Q: What does SevenNet-l3i5 (machine-learned potential) give for GaRuZrMg [F-43m]?
A: The mean atomic volume is 17 A^3/atom.

Task: estimate the GGA-PBE result for VTaLi2O6 [R3] (+2% uniaxial strain along [0001]).
Answer: calculated band-gap energy 2.4 eV

Task: estimate the PBE+D3(BJ) result for ZnMg2Cl6 [C2/m].
Answer: lowest zone-centre optic mode frequency (negative when imaginary) 72.96 1/cm, average high-frequency dielectric constant 3.096 and direction-averaged n(0) 1.760

Task: estimate the GGA-PBEsol result for Ti2ZrPb3O9 [Cm].
Answer: lattice parameter along the a axis 10.07 Å, b 5.612 Å, c 6.969 Å, density ρ 8.038 g/cm^3, mean distance to the closest neighbouring atom 2.015 Å and β angle of the conventional unit cell 92.17 deg

Q: What does CHGNet 0.3.0 (machine-learned potential) give for TiZrBa2O6 [Amm2] (+2.25% shear strain between [010] and [100])?
A: The E(ε) − E(0) is 1.470 meV per atom and the σ_shear is 1.445 GPa.

Q: What does DFT-LDA give for PtNiF6 [R-3] (+0.75% biaxial strain in the (0001) plane)?
A: The mean atomic volume is 11 A^3/atom.
Experiment gives unstrained PtNiF6 (R-3) a volume of 12.00 Å³/atom (diffraction).

Task: estimate the rev-vdW-DF2 result for moncheite (PtTe2) (-1% biaxial strain in the (10-10) plane).
Answer: lowest zone-centre optic mode frequency (negative when imaginary) 102.5 1/cm

Task: estimate the GGA-PBEsol result for Ni3CdGe4O8 [Pm] (remark: not the ground state; doubtful: it includes the strain energy of another functional's geometry).
Answer: E_form -0.8 eV per atom

Q: What does GGA-PBE give for In2Ga2AlAs5 [R3m] (-2% uniaxial strain along [1-100])?
A: The E(ε) − E(0) is 2.761 meV per atom and the applied uniaxial stress (σ > 0 for tension) is -1.664 GPa.

Q: What does r2SCAN meta-GGA give for Cd8S3Se5 [C2/m]?
A: The E_form is -0.7 eV per atom.

Q: What does GGA-PBEsol give for MnNa4SiF12 [R-3m]?
A: The net magnetic moment μ is 0.2 μB per atom.

Task: estimate the GGA-PBE result for Sc11Mn3Os [Fm-3m].
Answer: mean atomic volume 20 A^3/atom

Q: What does GGA-PBEsol give for SnPtCuIn [F-43m]?
A: The DOS within ~0.2 eV of E_F is 0.494 states/eV per atom and the mean Fermi speed is 7.475 10⁵ m/s.

Q: What does DFT-LDA give for Ge2BiAsTe5 [P3m1] (remark: doubtful: the gap is so narrow that the bands may be inverted)?
A: The harmonic mean of the directional hole effective masses is 0.054 m₀.

Task: estimate the GGA-PBEsol result for 2H-GaSb (+0.5% biaxial strain in the (0001) plane).
Answer: (0001) out-of-plane strain -0.165 %

Task: estimate the HSE06 hybrid DFT result for H [I4/mmm] (+2.4% uniaxial strain along [001], other dimensions held).
Answer: calculated band-gap energy 10.4 eV
Experiment gives unstrained H2 (solid, P63/mmc) a band gap of 15.0 eV (solid molecular hydrogen).

Task: estimate the PBE+D3(BJ) result for InSbS3 [C2/m].
Answer: mean atomic volume 23 A^3/atom

Q: What does SevenNet-l3i5 (machine-learned potential) give for GeSi11 [P3m1]?
A: The mean atomic volume is 21 A^3/atom.

Q: What does WC give for antiperovskite Sc3InN [Pm-3m]?
A: The DOS within ~0.2 eV of E_F is 0.462 states/eV per atom.

Task: estimate the GGA-PBE result for AlInPSb [Pmm2] (at 0.5 GPa).
Answer: DOS within ~0.2 eV of E_F 0.364 states/eV per atom and mean Fermi speed 9.436 10⁵ m/s

Task: estimate the GGA-PBE result for FeZrBa2O6 [Fm-3m] (at 6 GPa) (remark: doubtful).
Answer: lattice parameter along the a axis 7.999 Å, density ρ 6.718 g/cm^3, mean distance to the closest neighbouring atom 2.112 Å and ΔV/V_0 -3.497 %

Task: estimate the PBE+D3(BJ) result for B2 LiBr.
Answer: energy difference ΔE vs. the rock salt (B1) structure 268.1 meV per atom

Task: estimate the Stillinger-Weber (force field) result for ZnHgS2 [P3m1] (+1.6% uniaxial strain along [0001]).
Answer: E(ε) − E(0) 1.478 meV per atom and applied uniaxial stress (σ > 0 for tension) 1.265 GPa

Q: What does GGA-PBEsol give for MnCd2SeTe2 [Imm2] (-3% biaxial strain in the (001) plane)?
A: The mean atomic volume is 30 A^3/atom.

Q: What does GGA-PBEsol give for ZrHfC2 [P4/mmm]?
A: The DOS within ~0.2 eV of E_F is 0.142 states/eV per atom, the polycrystalline shear modulus in the Voigt-Reuss-Hill approximation is 180.2 GPa, the Hill-averaged Young's modulus is 434.3 GPa, the elastic tensor component C11 is 477.4 GPa, the elastic tensor component C12 is 150.8 GPa and the elastic tensor component C13 is 107.2 GPa.

Q: What does HSE06 hybrid DFT give for WCrN2 [R-3m] (on the lattice of CrNbN2)?
A: The net magnetic moment μ is 0.7 μB per atom.

Q: What does PBE+U give for Bi2MnFeO6 [P21/c]?
A: The net magnetic moment μ is 0.1 μB per atom.

Task: estimate the GGA-PBEsol result for AlGaSb2 [P3m1] (-0.5% biaxial strain in the (10-10) plane).
Answer: E(ε) − E(0) 0.486 meV per atom and mean in-plane stress σ_∥ (positive = tensile) -0.543 GPa

Q: What does PBE+U give for V2La2O7 [I41/a]?
A: The lattice parameter along the a axis is 7.396 Å and the c is 10.42 Å.

Q: What does MS2 give for AgTlSe [P4/mmm] (at 15 GPa)?
A: The DOS within ~0.2 eV of E_F is 0.350 states/eV per atom.

Task: estimate the PW91 result for GeTi2C2Sn [P3m1] (remark: doubtful: it includes the strain energy of another functional's geometry).
Answer: E_form 0.2 eV per atom

Q: What does HSE06@PBE give for Ag2K2SeTe [P4mm] (+1.6% uniaxial strain along [001])?
A: The calculated smallest valence-to-conduction band gap at the same k-point is 1.386 eV.